As measured, BaSeO4 (Pnma) has a volume of 15.65 Å³/atom (diffraction). When BaSeO4 (F-43m) is calculated with SevenNet-0 (machine-learned potential), the V/N is 18.9 Å³/atom.
When rhodium monosilicide (P21/c, #14) is calculated with GGA-PBE, the D(E) averaged from about 0.2 eV below to about 0.2 eV above EF is 0.099 states/eV per atom.
When unstrained MgF2 (P42/mnm) is measured, the band gap is 12.2 eV. When rutile MgF2 (P42/mnm) (-1% biaxial strain in the (001) plane) is calculated with PW91, the calculated band gap Eg is 6.98 eV.
We ran HSE06@PBE on WN2 (Fd-3m) (+4.5% uniaxial strain along [001]) and found that its calculated direct band gap is 1.481 eV.
We ran r2SCAN+D3(BJ) on AuGaSSe (Cm, #8) (remark: doubtful: it includes the strain energy of another functional's geometry) and found that its E_f is -0.16 eV per atom.
When HfCd2 (P63/mmc, #194) (under biaxial strain of +2% in the (0001) plane) is calculated with GGA-PBE, the D(E) averaged from about 0.4 eV below to about 0.4 eV above EF is 0.969 states/eV per atom, the strain energy is 8.667 meV atom⁻¹ and the average of the two in-plane principal stresses (tension taken as positive) is 2.841 GPa.
When an atomically thin sheet of Mo2ReS3Se3 (ε_biax = -2% in plane) is calculated with PW91, the D(E) averaged from about 0.2 eV below to about 0.2 eV above EF is 0.512 states/eV per atom.
We ran WC on Y3Al2 (P42/mnm) and found that its D(E) averaged from about 0.4 eV below to about 0.4 eV above EF is 1.204 states/eV per atom.